Calculated properties

According to PBEsol, ordered W1.5Mo0.5Ru (P4/mmm) (remark: without LO-TO splitting) has a highest zone-center phonon frequency of 231 cm⁻¹.
According to r2SCAN, scandium orthotantalate (ScTaO4) (P2/c) (keeping the ScBiO4 lattice) (remark: without LO-TO splitting) has a highest zone-center phonon frequency of 763 cm⁻¹.
At the PET-OMAD-S (machine-learned potential) level, AgCu4 (I4/m) (remark: without LO-TO splitting) shows a highest zone-center phonon frequency of 219 cm⁻¹.
According to r2SCAN, RbCdClBr2 (P2_1/m) (biaxial ε∥ = +0.75%, (001) plane) (remark: without LO-TO splitting) has a highest zone-center phonon frequency of 256 cm⁻¹.
According to PBEsol, Si6GeCSn4 (C2) (biaxial ε∥ = -1.2%, (001) plane) (remark: without LO-TO splitting) has a highest zone-center phonon frequency of 595 cm⁻¹.
According to r2SCAN, wurtzite cadmium(II) selenide (P6_3mc) (uniaxially strained by -0.75% along [11-20]) (remark: without LO-TO splitting) has a highest zone-center phonon frequency of 184 cm⁻¹.
At the PET-MAD-S 1.6 (machine-learned potential) level, Zr4AlSiN2 (P-6m2) (remark: without LO-TO splitting) shows a highest zone-center phonon frequency of 499 cm⁻¹.
At the MACE-MPA-0 (machine-learned potential) level, ordered Mg0.25Cd0.5Zn0.25Se (R3m) (keeping the MgCd2ZnS4 lattice) (remark: without LO-TO splitting) shows a highest zone-center phonon frequency of 355 cm⁻¹.
According to r2SCAN, Li5NBr2 (Immm) (+3.38% shear strain between [010] and [100]) (remark: without LO-TO splitting) has a highest zone-center phonon frequency of 654 cm⁻¹.
In the lab, CO2 (alpha-CO2 (cubic), Pa-3) shows a highest zone-centre phonon of 2344 cm⁻¹ (film, 65 K, infrared transmission spectroscopy). According to r2SCAN+D3(BJ), CO2 (Pnma) (at 2 GPa) (remark: without LO-TO splitting) has a highest zone-center phonon frequency of 2428 cm⁻¹.
At the HISS level, NiAg2In (I4/mmm) (keeping the AuAg2In lattice) (remark: doubtful; without LO-TO splitting) shows a highest zone-center phonon frequency of 136 cm⁻¹.
At the MACE-MPA-0 (machine-learned potential) level, CaCdZn3Se5 (Imm2) (remark: without LO-TO splitting) shows a highest zone-center phonon frequency of 254 cm⁻¹.
At the SevenNet-l3i5 (machine-learned potential) level, InAlO3 (P6_3/mmc) (P = 3 GPa) (remark: without LO-TO splitting) shows a highest zone-center phonon frequency of 726 cm⁻¹.
At the r2SCAN+D3(BJ) level, BTe (R-3m) (remark: without LO-TO splitting) shows a highest zone-center phonon frequency of 999 cm⁻¹.
According to r2SCAN, Ca2La4CoNi3 (Cm) (biaxial ε∥ = +2%, (001) plane) (remark: without LO-TO splitting) has a highest zone-center phonon frequency of 161 cm⁻¹.
According to MACE-MPA-0 (machine-learned potential), Mn2Ge (P63/mmc) (remark: without LO-TO splitting) has a highest zone-center phonon frequency of 249 cm⁻¹.
At the SevenNet-l3i5 (machine-learned potential) level, MnGa2S2Se2 (P1) (remark: without LO-TO splitting) shows a highest zone-center phonon frequency of 315 cm⁻¹.
At the SevenNet-0 (machine-learned potential) level, KLaTi2O6 (C2/m) (remark: without LO-TO splitting) shows a highest zone-center phonon frequency of 802 cm⁻¹.
At the r2SCAN level, RbScO2 (P6_3/mmc) (uniaxially strained by +2% along [1-100]) (remark: without LO-TO splitting) shows a highest zone-center phonon frequency of 593 cm⁻¹.
At the PET-OMAD-S+D3(BJ) (machine-learned potential) level, InGa5BAs7 (R3m) (ε = +3% along [0001], all other strain components zero) (remark: without LO-TO splitting) shows a highest zone-center phonon frequency of 605 cm⁻¹.
At the PBEsol level, TiNbC2 (R3m) (remark: without LO-TO splitting) shows a highest zone-center phonon frequency of 711 cm⁻¹.
According to r2SCAN, Pb2GeSSe2 (Imm2) (on the lattice of Pb2SnSSe2) (remark: without LO-TO splitting) has a highest zone-center phonon frequency of 192 cm⁻¹.
At the MACE-MPA-0 (machine-learned potential) level, Ti3Ir2NiAl3 (P-62m) (biaxial ε∥ = +4.5%, (0001) plane) (remark: without LO-TO splitting) shows a highest zone-center phonon frequency of 266 cm⁻¹.
According to Stillinger-Weber (force field), ordered CdS0.5Se0.25Te0.25 (R3m) (uniaxially strained by -0.75% along [1-100]) (remark: without LO-TO splitting) has a highest zone-center phonon frequency of 363 cm⁻¹.
At the r2SCAN+D3(BJ)-ATM level, Y2ZnTiO6 (R-3) (remark: without LO-TO splitting) shows a highest zone-center phonon frequency of 737 cm⁻¹.
According to HSE06, Co3Si (P6_3/mmc) (ε = +2.4% along [0001], all other strain components zero) (remark: without LO-TO splitting) has a highest zone-center phonon frequency of 358 cm⁻¹.
At the PET-OMAD-S (machine-learned potential) level, NaSrP (F-43m) (remark: without LO-TO splitting) shows a highest zone-center phonon frequency of 198 cm⁻¹.
According to PBEsol, CoNiCu (Imm2) (remark: without LO-TO splitting) has a highest zone-center phonon frequency of 268 cm⁻¹.
According to PET-MAD-S 1.6 (machine-learned potential), L12 PdCu3 (remark: without LO-TO splitting) has a highest zone-center phonon frequency of 237 cm⁻¹.
At the MACE-MPA-0 (machine-learned potential) level, PbZn3SSe3 (P3m1) (remark: without LO-TO splitting) shows a highest zone-center phonon frequency of 253 cm⁻¹.
At the r2SCAN level, ZrRuCoAl (F-43m) (remark: without LO-TO splitting) shows a highest zone-center phonon frequency of 299 cm⁻¹.
According to r2SCAN, Rb3ClBr2 (P-3m1) (remark: without LO-TO splitting) has a highest zone-center phonon frequency of 136 cm⁻¹.